Simulation summary

- GaCoPt in C2/m, #12: PBEsol incompressibility 206 GPa
- Ag2Al in Cmcm: HSE06 incompressibility 92 GPa
- Pt7Al in Fm-3m: HSE06 incompressibility 260 GPa
- MnGe (manganese monogermanide) in Pm-3m, #221: PET-OMat-S (machine-learned potential) (remark: doubtful: the cell is unstable against strain in DFT) incompressibility 168 GPa; vs experiment: MnGe (cubic B20, P213): bulk modulus = 106 GPa (powder, neutron diffraction under pressure)
- Co5Cu in Cmmm, #65: MACE-MPA-0 (machine-learned potential) incompressibility 186 GPa
- PbLi2MgS4 in I-42m, #121: PBEsol+D3(BJ) incompressibility 41 GPa
- Ga2AuAgLa in P4/nmm, #129: MACE-MPA-0 (machine-learned potential) incompressibility 78 GPa
- W2CoPt in Pmmm, on the lattice of W2IrPt: MACE-MPA-0 (machine-learned potential) incompressibility 195 GPa
- B8 aluminum arsenide: r2SCAN incompressibility 94 GPa; vs experiment: bulk modulus = 73 GPa (NiAs type, high-pressure phase, extrapolated to zero pressure, EDXD)
- Al3Ga3P2As4 in P3m1: PET-MAD-S 1.6 (machine-learned potential) incompressibility 71 GPa
- CoIr8 in I4/mmm, #139: PET-OMat-S (machine-learned potential) incompressibility 312 GPa
- SrRuO3 (SRO) in P21/m, #11: r2SCAN incompressibility 142 GPa; vs experiment: SrRuO3 (Pnma): bulk modulus = 171.5 GPa (polycrystal, speeds of sound)
- AgNi3Al4 in P4/mmm: SevenNet-0 (machine-learned potential) incompressibility 143 GPa
- Cs2CdTiO4 in I-4: MACE-MPA-0 (machine-learned potential) incompressibility 37 GPa
- Pt4CoPd in Pmmm, #47: EAM (force field) incompressibility 278 GPa
- Sn2Li2YCa in P-3m1, #164: PET-MAD-S 1.6 (machine-learned potential) incompressibility 41 GPa